* YCrMoO6 (P-31c): r2SCAN+U cell volume per atom 12.1 Å3/atom
* ordered BaIn1.5Ga0.5Al2 (P-4m2, #115): DFT (r2SCAN) cell volume per atom 25.8 Å3/atom
* europium oxide EuO2 (C2/m, #12): DFT (r2SCAN) cell volume per atom 13.7 Å3/atom
* Ca4Bi2O (P21/m): r2SCAN+rVV10 cell volume per atom 28.6 Å3/atom
* calcium silver nickel nitride Ca2AgNiN2 (Pmmm, #47): DFT (r2SCAN) cell volume per atom 16.0 Å3/atom
* KCu3F6 (P1): DFT (r2SCAN) cell volume per atom 13.1 Å3/atom
* Ni-Rh-Pt compound NiRh2Pt6 (C2/m, #12): DFT (r2SCAN) cell volume per atom 14.6 Å3/atom
* C24H24Cl2N8O4Pt (P-1, #2): r2SCAN+rVV10 cell volume per atom 10.2 Å3/atom
* Zr-Ta-Ag compound ZrTaAg (P4/nmm, #129): DFT (r2SCAN) cell volume per atom 19.2 Å3/atom
* yttrium nickel silicide YNi5Si3 (Pnma, #62): DFT (r2SCAN) cell volume per atom 12.8 Å3/atom
* Mg-Pt-In compound MgPtIn2 (Cmcm, #63): DFT (r2SCAN) cell volume per atom 20.7 Å3/atom
* Fe-Ni-Rh compound Fe3Ni2Rh2 (C2/m, #12): DFT (r2SCAN) cell volume per atom 12.4 Å3/atom
* Mg2MnSbO6 (P21/m): r2SCAN+U cell volume per atom 10.4 Å3/atom
* rubidium potassium iridium fluoride RbKIrF6 (P312, #149): DFT (r2SCAN) cell volume per atom 20.2 Å3/atom
* zirconium zinc germanide ZrZnGe (P4/nmm, #129): DFT (r2SCAN) cell volume per atom 17.2 Å3/atom
* ZrTi2Ni2Pd2As4 (Pm): DFT (r2SCAN) cell volume per atom 16.2 Å3/atom
* CsC4O2N2H3S (C2/m): DFT (r2SCAN) cell volume per atom 14.1 Å3/atom [experiment: volume 13.75 Å³/atom (300 K, diffraction)]
* Ba2CaSe3 (Fddd): r2SCAN+rVV10 cell volume per atom 32.5 Å3/atom
* YPd2Sb (Fm-3m): DFT (r2SCAN) cell volume per atom 19.4 Å3/atom
* barium iron nitride BaFe2N2 (Ibam, #72): DFT (r2SCAN) cell volume per atom 17.9 Å3/atom
* rubidium thallium vanadium fluoride RbTl2VF6 (P2_1/c, #14): r2SCAN+U cell volume per atom 18.7 Å3/atom
* Rh-Ir-Pt compound RhIrPt6 (C2/m, #12): DFT (r2SCAN) cell volume per atom 15.0 Å3/atom
* Y-Ru-In compound Y2RuIn (P4/mmm, #123): DFT (r2SCAN) cell volume per atom 23.2 Å3/atom
* potassium neptunium oxide K3NpO4 (P2/c, #13): DFT (r2SCAN) cell volume per atom 17.8 Å3/atom